Task: estimate the r2SCAN result for Cu3Ni2Co2 [#44] (-1.5% uniaxial strain along [001]).
Answer: mean atomic volume 11.0 Å^3/atom

Q: What does r2SCAN+rVV10 give for C4Cl4S3 [#2] (-1.5% biaxial strain in the (001) plane)?
A: The mean atomic volume is 19.9 Å^3/atom.
As measured, unstrained C4Cl4S3 (P-1) has a volume of 21.18 Å³/atom (180 K, diffraction).

Q: What does PBEsol give for W5Sn [Cmmm]?
A: The mean atomic volume is 16.3 Å^3/atom.

Q: What does optB88-vdW give for CdAgSeF [#129]?
A: The mean atomic volume is 18.2 Å^3/atom.

Task: estimate the r2SCAN+D3(BJ) result for C6H18Si2Se [#15].
Answer: mean atomic volume 10.1 Å^3/atom

Q: What does r2SCAN give for VMnAl2 [P4/mmm] (+3% biaxial strain in the (001) plane) (remark: doubtful)?
A: The mean atomic volume is 14.4 Å^3/atom.

Task: estimate the SOGGA result for BaKAs [#216].
Answer: mean atomic volume 37.9 Å^3/atom

Task: estimate the PBEsol result for Au2In3Sb3P2 [#12].
Answer: mean atomic volume 22.7 Å^3/atom